DFT results

Compound & Symmetry & Functional & Mean atomic volume [Å³/atom] & expt. \\
\hline
CaSiO$_3$ & P2$_1$/c & r²SCAN & 12.3 & CaSiO3 (P-1): volume = 13.23 Å³/atom (diffraction) \\